DFT results

Crystal  Space group  Theory  Net moment [μB/atom]  experiment
BaLaTi2O6  P4/mmm  r²SCAN+U  0.10  -
orthorhombic MnCoB2  #31  r2SCAN  0.00  Co0.5Mn0.5B (alloy, Pnma): saturation moment per atom = 0.4245 μB (VSM)